First-principles data

formula  space group  system  experiment  method  calculated band gap [eV]
ordered W₀.₅Mo₀.₅S₂  Cmm2, no. 35  2D sheet, 2 layers  W0.5Mo0.5S2 (alloy, P63/mmc): band gap 2.2 eV (1 layer, 300 K, scanning tunnelling spectroscopy)  optB88-vdW  1.3
Sr6PtBi2  P-62m  (10-10) surface, 22.9 Å film  -  GGA-PBEsol  0.0
bct Sn(001) surface  I4/mmm, no. 139  6.7 Å film  bulk Sn (α): band gap 0.0 eV (300 K, direct)  r²SCAN  0.0
L12 PtNi3  Pm-3m  (311) surface, 6.5 Å film  -  HSE  0.0
Ni2Se3  R-3c  (0001) surface, 10.4 Å film  -  r²SCAN  0.0
K₂FrH₃(112̄0) surface  P3̄m1, no. 164  8.3 Å film  -  r²SCAN  2.8
GaNiRuV  I4̄m2, no. 119  -  -  GGA-PBEsol  0.0
SnSSe(001) surface  F4̄3m, no. 216  10.6 Å film  SnSSe (alloy, P-3m1): band gap 1.59 eV (nanostructure, diffuse reflectance)  HSE  1.2
FeCoPt  I4mm  (100) surface, 4.0 Å film  -  r²SCAN  0.0
CuAu₂(101̄0) surface  P6̄2m, no. 189  6.5 Å film  -  HSE  0.0
K₂Na₂Ag₂SbBi  Pm, no. 6  -  -  r²SCAN  1.1
Ru₆NbTi₅(001) surface  Immm, no. 71  19.5 Å film  -  GGA-PBEsol  0.0
GaPt₂La(101̄0) surface  P6₃/mmc, no. 194  15.2 Å film  -  HISS  0.0
NiHfSiGe  Pm, no. 6  -  -  HSE  0.0
Cu₂V(100) surface  I4/mmm, no. 139  8.8 Å film  -  AM05  0.0
Ni₄Rh₂WNb  Cmmm, no. 65  -  -  WC  0.0
ZrAsS(100) surface  Immm, no. 71  3.6 Å film  -  r²SCAN  0.0
Nb6Mo5Mn  Immm  -  -  HISS  0.0
ZnTe  P6₄22, no. 181  -  ZnTe (F-43m): band gap 2.2 eV (approximate)  HSE  1.3
Co6Zn2CdSi3  Cmmm  -  -  HSE  0.0
AuBa₄PSeS  Pm, no. 6  -  -  HSE  0.9
TiZr₂HfC₂N₂  C2/m, no. 12  -  -  HISS  0.0
GaIn₂TeSe₂  Cm, no. 8  -  -  HSE06+D3  1.2
InCuSrSe₃(010) surface  P2₁/m, no. 11  6.1 Å film  -  HISS+SOC  2.1
MoTaB(001) surface  Cmcm, no. 63  6.3 Å film  -  BEEF-vdW  0.0
Ir2Co5  R-3m  -  -  r²SCAN  0.0
Cd₂OS  Cm, no. 8  -  -  HISS  1.7
La₂Mg₃Ba  P4/mmm, no. 123  -  -  HSE  0.0
SnTiSr₂O₆  Fm3̄m, no. 225  -  -  GGA-PBEsol  3.2
VP4  C2/m  (001) surface, 19.5 Å film  -  r²SCAN-L  0.0
GaFeCsF₆  P312, no. 149  -  -  HISS  4.9
Zr4PtGa  I422  (100) surface, 13.3 Å film  -  mBEEF  0.0